Calculated properties

| Formula | Symmetry | Method | Remark | Formation energy [eV/atom] | measured |
|---|---|---|---|---|---|
| TaV₂Ir₃Rh₃Zn₃ | Imm2 | MACE-MPA-0 (machine-learned potential) | - | -0.48 | - |
| Ni₂CuSi | I4/mmm | RPA@r²SCAN | - | -0.29 | - |
| BiSb₃S₄Te₂ | Cm | r²SCAN+D3(BJ) | - | -0.31 | - |
| YAg₂ | I4/mmm | MS2 | doubtful: it includes the strain energy of another functional's geometry | -0.34 | formation enthalpy = -79.8 kJ/mol (high-temperature direct synthesis calorimetry) |
| RuPdP | F4̄3m | r²SCAN | - | -0.53 | - |
| ZnMoO₄ (zinc molybdate) | C2/c | LDA | doubtful: it includes the strain energy of another functional's geometry | -2.07 | ZnMoO4 (P-1): formation enthalpy = -1.9687 eV/atom |
| La₃YS₆ | P3m1 | PET-OMAD-S+D3(BJ) (machine-learned potential) | - | -2.09 | - |
| SnCdS₂ | C2 | RPA@r²SCAN | doubtful: it includes the strain energy of another functional's geometry | -0.60 | - |